| Compound | Space group | System | Theory | Remark | Result | measured |
|---|---|---|---|---|---|---|
| Ba2BiNbO6 | P4/mmm | - | MACE-MPA-0 (machine-learned potential) | - | volume per atom 16.4 Å³/atom | - |
| B4N3P | R-3m | +4.5% shear strain between [1-100] and [11-20] | GFN1-xTB (tight binding) | - | computed band gap E_g 2.28 eV | - |
| CuBiO2 | P4mm | - | MACE-MPA-0 (machine-learned potential) | without LO-TO splitting | highest optical phonon frequency at Γ 420 cm^-1 | - |
| ZrSeTe | R3m, rhombohedral | - | PBE+D3(BJ) | - | formation energy per atom -0.99 eV per atom | - |
| Ga6Al2TeSe7 | P3m1 | +1% biaxial strain in the (10-10) plane | DFT (LDA) | - | electron effective mass m* 0.12 m_0 | - |
| Pd-Pt compound Pd3Pt5 | I4/mmm, tetragonal | - | EAM (force field) | - | lowest zone-center optical phonon frequency (negative if imaginary) 72.42 cm^-1 | - |
| CsAlSe2 | Fd-3m | - | MACE-MPA-0 (machine-learned potential) | - | bulk modulus B 28 GPa | - |
| ordered Cd0.5Zn0.5Te | P-4m2, tetragonal | +1.6% [001] uniaxial strain | PBEsol+D3(BJ) | - | harmonic mean of the directional hole effective masses 0.181 m_0; strain energy per atom 0.831 meV per atom; applied uniaxial stress (σ > 0 for tension) 0.506 GPa | - |
| TiCoBi | F-43m | on the lattice of ZrCoBi | PET-OMat-S (machine-learned potential) | - | lowest zone-center optical phonon frequency (negative if imaginary) 168.3 cm^-1 | - |
| Bi2Na2S3Se | Imm2, orthorhombic | - | SCAN | doubtful: it includes the strain energy of another functional's geometry | formation energy per atom -0.77 eV per atom | - |
| LiAgGeS3 | P21 | -1% biaxial strain in the (001) plane | revPBE+D3(BJ) | - | strain energy per atom 0.631 meV per atom; ⟨σ_∥⟩ (tension positive) -0.494 GPa | - |
| divanadium pentoxide | I4/mmm, tetragonal | - | optB88-vdW | - | computed band gap E_g 0.00 eV | V2O5 (Pmmn): band gap = 2.06 eV (powder, diffuse reflectance) |
| BiNbTe4 | P-6m2 | - | PET-OMAD-S (machine-learned potential) | doubtful: it includes the strain energy of another functional's geometry | formation energy per atom -0.17 eV per atom | - |
| rock-salt stannous telluride | Fm-3m, cubic | -2% isotropic strain within the (110) plane | PET-MAD-S 1.6 (machine-learned potential) | - | volume per atom 31.8 Å³/atom | unstrained SnTe (Fm-3m): volume = 31.45 Å³/atom (diffraction) |
| zinc gallium sulfide | I-42m, tetragonal | - | PBE+D4 | - | relative energy vs. I-4 ordering 4.244 meV per atom | - |
| Li-Sc-Ta-Ir compound Li2ScTaIr4 | R-3m, rhombohedral | - | MACE-MPA-0 (machine-learned potential) | - | formation energy per atom -0.57 eV per atom | - |
| scandium gallium aluminum oxide (ScGa2AlO6) | Cm, monoclinic | - | DFT (r2SCAN) | - | electron effective mass m* 0.40 m_0 | - |
| WMoO6 | Cmcm | - | DFT (PBE) | - | computed lowest direct bandgap 0.332 eV | - |
| yttrium gallium aluminum nitride (YGaAlN3) | C2/m, monoclinic | - | PET-OMAD-S (machine-learned potential) | - | bulk modulus B 163 GPa | - |
| SbB5N6 | Amm2 | - | revPBE | doubtful: it includes the strain energy of another functional's geometry | formation energy per atom -0.32 eV per atom | - |
| gallium silicide (GaSi11) | Cm, monoclinic | - | DFT (PBEsol) | - | mean Si-site bond distance (CN = 8) 2.652 angstrom | - |
| bismuth selenide chloride | Pnma, orthorhombic | - | DFT (PBE) | - | volume per atom 29.2 Å³/atom | - |
| Ga3PAs2 | P63mc, hexagonal | - | HSE06@PBE | - | computed lowest direct bandgap 1.500 eV | - |
| ordered Ge0.5Si2.5N4 | I-4, tetragonal | +2% isotropic strain within the (110) plane | DFT (PBE) | doubtful | harmonic mean of the directional hole effective masses 1.299 m_0; strain energy per atom 12.36 meV per atom | - |
| pyrite-type magnesium ditelluride | Pa-3, cubic | +3% isotropic strain within the (111) plane | DFT (r2SCAN) | - | volume per atom 30.8 Å³/atom | unstrained MgTe2 (Pa-3): volume = 28.89 Å³/atom (diffraction) |
| ordered Cd0.5Hg0.5Se | P-4m2, tetragonal | - | PBE+D3 | doubtful | Hill-averaged shear modulus G_H 11.60 GPa; E_VRH 32.25 GPa; Voigt-Reuss-Hill Poisson ratio ν_VRH 0.391; polycrystalline longitudinal elastic wave velocity v_l 3.107 km s⁻¹; polycrystalline transverse sound velocity 1.317 km s⁻¹; elastic-constant Debye temperature T_D 143.9 K | - |
| indium gallium zinc oxide | R3m, rhombohedral | +3% [0001] uniaxial strain | DFT (PBEsol) | - | strain energy per atom 5.554 meV per atom; applied uniaxial stress (σ > 0 for tension) 5.432 GPa | - |
| strontium titanium ruthenium oxide (Sr2TiRuO6) | I4/m, tetragonal | +1.6% isotropic strain within the (001) plane | DFT (PBE) | - | unit-cell parameter a 5.662 angstrom; lattice parameter c 7.833 angstrom; calculated density 5.557 g/cm3; average nearest-neighbor distance ⟨d_NN⟩ 2.124 angstrom; minimum first-shell coordination distance d_min of Ti 1.942 angstrom; d_max from Ti to its first coordination shell 1.998 angstrom | - |
| GeSi6 | R3m, rhombohedral | (0001) in-plane biaxial strain of +2%, no out-of-plane cell relaxation | GFN1-xTB (tight binding) | - | computed lowest direct bandgap 0.974 eV | - |
| GeSn3O4 | P4mm | - | rVV10 | - | formation energy per atom -1.38 eV per atom | - |
| Sc3Ga2N5 | C2/m | - | PET-OMAD-S+D3(BJ) (machine-learned potential) | - | bulk modulus B 219 GPa | - |
| InAlZnO4 | R3m | - | DFT (PBEsol) | - | formation energy per atom -2.11 eV per atom | - |